Relaxed structures from a DFT study of ZnTe (F-43m) with Ga on 1.56% of the Zn sites (2.8×10²⁰ cm⁻³); periodic array of neutral dopants, at the undoped r2SCAN+rVV10 lattice

They can include metastable forms, forms that only their symmetry keeps from distorting, and reference structures, such as a clean host or a free molecule. Many lattices were held, and may come from another functional.

A doped cell (1 Ga, 64 Te and 63 Zn atoms, net moment 0.9 μB), relaxed in r2SCAN on the undoped crystal's lattice:
128
Lattice="0 12.1628 12.1628 12.1628 0 12.1628 12.1628 12.1628 0" pbc="T T T"
Ga 0 0 0
Zn 6.081 6.081 -0.001
Te 4.573 4.573 1.525
Te 7.59 7.59 1.525
Te 1.593 1.593 1.593
Te 10.57 10.57 1.593
Zn 6.084 3.041 3.041
Zn 3.041 6.084 3.041
Zn 9.122 6.079 3.041
Zn 6.079 9.122 3.041
Te 4.573 1.525 4.573
Te 1.525 4.573 4.573
Te 7.602 4.561 4.561
Te 4.561 7.602 4.561
Te 10.638 7.59 4.573
Te 7.59 10.638 4.573
Te 13.683 10.642 4.562
Te 10.642 13.683 4.562
Zn 6.081 -0.001 6.081
Zn 3.041 3.041 6.084
Zn 9.122 3.041 6.079
Zn -0.001 6.081 6.081
Zn 6.081 6.081 6.081
Zn 12.164 6.081 6.081
Zn 3.041 9.122 6.079
Zn 9.122 9.122 6.084
Zn 15.204 9.122 6.082
Zn 6.081 12.164 6.081
Zn 12.163 12.163 6.082
Zn 9.122 15.204 6.082
Te 7.59 1.525 7.59
Te 4.561 4.561 7.602
Te 10.638 4.573 7.59
Te 1.525 7.59 7.59
Te 7.602 7.602 7.602
Te 13.684 7.601 7.601
Te 4.573 10.638 7.59
Te 10.643 10.643 7.601
Te 16.724 10.642 7.601
Te 7.601 13.684 7.601
Te 13.683 13.683 7.601
Te 10.642 16.724 7.601
Zn 6.079 3.041 9.122
Zn 3.041 6.079 9.122
Zn 9.122 6.084 9.122
Zn 15.204 6.082 9.122
Zn 6.084 9.122 9.122
Zn 12.163 9.122 9.122
Zn 18.243 9.122 9.122
Zn 9.122 12.163 9.122
Zn 15.204 12.163 9.122
Zn 6.082 15.204 9.122
Zn 12.163 15.204 9.122
Zn 9.122 18.243 9.122
Te 10.57 1.593 10.57
Te 7.59 4.573 10.638
Te 13.683 4.562 10.642
Te 4.573 7.59 10.638
Te 10.643 7.601 10.643
Te 16.724 7.601 10.642
Te 1.593 10.57 10.57
Te 7.601 10.643 10.643
Te 13.683 10.642 10.642
Te 19.764 10.642 10.642
Te 4.562 13.683 10.642
Te 10.642 13.683 10.642
Te 16.724 13.683 10.643
Te 7.601 16.724 10.642
Te 13.683 16.724 10.643
Te 10.642 19.764 10.642
Zn 6.081 6.081 12.164
Zn 12.163 6.082 12.163
Zn 9.122 9.122 12.163
Zn 15.204 9.122 12.163
Zn 6.082 12.163 12.163
Zn 12.163 12.163 12.163
Zn 18.244 12.163 12.163
Zn 9.122 15.204 12.163
Zn 15.204 15.204 12.163
Zn 21.261 15.228 12.167
Zn 12.163 18.244 12.163
Zn 15.228 21.261 12.167
Te 10.642 4.562 13.683
Te 7.601 7.601 13.684
Te 13.683 7.601 13.683
Te 4.562 10.642 13.683
Te 10.642 10.642 13.683
Te 16.724 10.643 13.683
Te 7.601 13.683 13.683
Te 13.683 13.683 13.683
Te 19.764 13.683 13.683
Te 10.643 16.724 13.683
Te 16.724 16.724 13.684
Te 13.683 19.764 13.683
Zn 9.122 6.082 15.204
Zn 6.082 9.122 15.204
Zn 12.163 9.122 15.204
Zn 9.122 12.163 15.204
Zn 15.204 12.163 15.204
Zn 21.261 12.167 15.228
Zn 12.163 15.204 15.204
Zn 18.243 15.204 15.204
Zn 24.321 15.228 15.228
Zn 15.204 18.243 15.204
Zn 12.167 21.261 15.228
Zn 15.228 24.321 15.228
Te 10.642 7.601 16.724
Te 7.601 10.642 16.724
Te 13.683 10.643 16.724
Te 10.643 13.683 16.724
Te 16.724 13.684 16.724
Te 13.684 16.724 16.724
Te 19.765 16.724 16.724
Te 16.724 19.765 16.724
Zn 9.122 9.122 18.243
Zn 12.163 12.163 18.244
Zn 15.204 15.204 18.243
Zn 18.244 18.244 18.244
Te 10.642 10.642 19.764
Te 13.683 13.683 19.764
Te 16.724 16.724 19.765
Te 19.765 19.765 19.765
Zn 15.228 12.167 21.261
Zn 12.167 15.228 21.261
Zn 24.321 21.261 21.261
Zn 21.261 24.321 21.261
Zn 15.228 15.228 24.321
Zn 21.261 21.261 24.321
